## trigonal Cd2MgS3 (P-3m1), (0001)-plane biaxial strain: -0.5%
DFT (LDA) results
volume: 18.4 Å³/atom

## rhombohedral Ge4Sn (R3m)
DFT-HSE06 results
volume: 25.3 Å³/atom

## orthorhombic NbRb2SeI2Br3 (Fmm2)
DFT (LDA) results
volume: 31.7 Å³/atom

## emplectite BiCuS2
PET-OMat-S+D3(BJ) (machine-learned potential) results
volume: 21.3 Å³/atom
observed: volume 21.81 Å³/atom (diffraction)